First-principles data

According to DFT-LDA, tetragonal La2AuCoSb4 (#115) (under biaxial strain of +1.5% in the (001) plane, other dimensions fixed) has a net moment of 0.19 μB/atom.

According to DFT (PBE), Mn2HfTiO6 (R3) (+1% biaxial strain in the (0001) plane) has a net moment of 0.00 μB/atom.

At the r2SCAN meta-GGA level, tetragonal MnFeCo2Pt2Ni2 (#123) ((001) in-plane biaxial strain of +2.4%) shows a net moment of 1.60 μB/atom.

At the LAK level, monoclinic Mn2AlP (#4) shows a net moment of 1.04 μB/atom.

According to RPBE+U, cubic Pr2NiTiO6 (#225) (at 4 GPa) has a net moment of 0.60 μB/atom.

At the DFT-LDA level, a 2D sheet of VS2 (in-plane strain: +2.4%, biaxial) shows a net moment of 0.05 μB/atom.

At the DFT (PBE) level, tetragonal Fe2CoPd (#123) (+1.6% strain along the [100] axis, no transverse cell relaxation) shows a net moment of 1.94 μB/atom.

Experiment gives unstrained MnNiO3 (R-3) a saturation moment per atom of 0.152 μB (0 K). According to PBEsol+U, ilmenite-type MnNiO3 (#148) ((0001) in-plane biaxial strain of +1.6%) has a net moment of 0.20 μB/atom.

At the DFT-LDA level, trigonal V2SSe2 (#164) shows a net moment of 0.80 μB/atom.

At the PBE+U level, tetragonal Gd3Rh5B2 (#127) shows a net moment of 2.13 μB/atom.

When CoFe (Pm-3m) is measured, the net moment is 2.42 μB/atom (at room temperature, by vibrating sample magnetometry, on an annealed powder). According to DFT (PBEsol), B2 CoFe (Pm-3m) has a net moment of 2.24 μB/atom.

According to PBE+U, Cs2NaCrF6 (R-3m) has a net moment of 0.30 μB/atom.

Measurements on PtFe (P4/mmm) find a saturation moment per atom of 1.7 μB (magnetization). According to DFT (PBE), cubic PtFe (#221) (remark: not the ground state) has a net moment of 1.73 μB/atom.

According to SCAN, monoclinic FeNiO2 (#12) (uniaxial strain ε = +1% along [010]) has a net moment of 0.00 μB/atom.

At the DFT (PBEsol) level, monoclinic Ti3CrCN3 (#8) (-3% strain along the [001] axis, no transverse cell relaxation) shows a net moment of 0.19 μB/atom.

At the DFT-LDA level, orthorhombic Fe2CoPt (#63) (under +1.5% shear between [010] and [100]) shows a net moment of 1.83 μB/atom.

According to PBE+U, orthorhombic Na2CrV2O8 (#32) has a net moment of 0.15 μB/atom.

At the DFT (PBEsol) level, TiVO4 (I-4m2) (+1% biaxial strain in the (110) plane) shows a net moment of 0.16 μB/atom.

At the r2SCAN meta-GGA level, tetragonal WCo3PtNi3 (#115) (uniaxial strain ε = -2% along [110]) shows a net moment of 0.56 μB/atom.

Experiment gives BiFeO3 (perovskite) a saturation moment per atom of 0.01 μB (in a saturating field, 5 K, weak ferromagnetism of canted antiferromagnet, epitaxial film, SQUID magnetometry). According to HSE06 hybrid DFT, α-BiFeO3 (uniaxial strain ε = +1.6% along [0001]) (remark: not the ground state) has a net moment of 1.00 μB/atom.

According to DFT (PBE), orthorhombic NiSnSb (#61) has a net moment of 0.00 μB/atom.

At the DFT (PBE) level, Ta3Mn3Al2 (R3m) (on the lattice of V3Mn3Al2) shows a net moment of 0.04 μB/atom.

At the r2SCAN meta-GGA level, orthorhombic LiNi5F12 (#65) shows a net moment of 0.61 μB/atom.

According to DFT (PBEsol), hexagonal MnZn3 (#194) has a net moment of 0.73 μB/atom.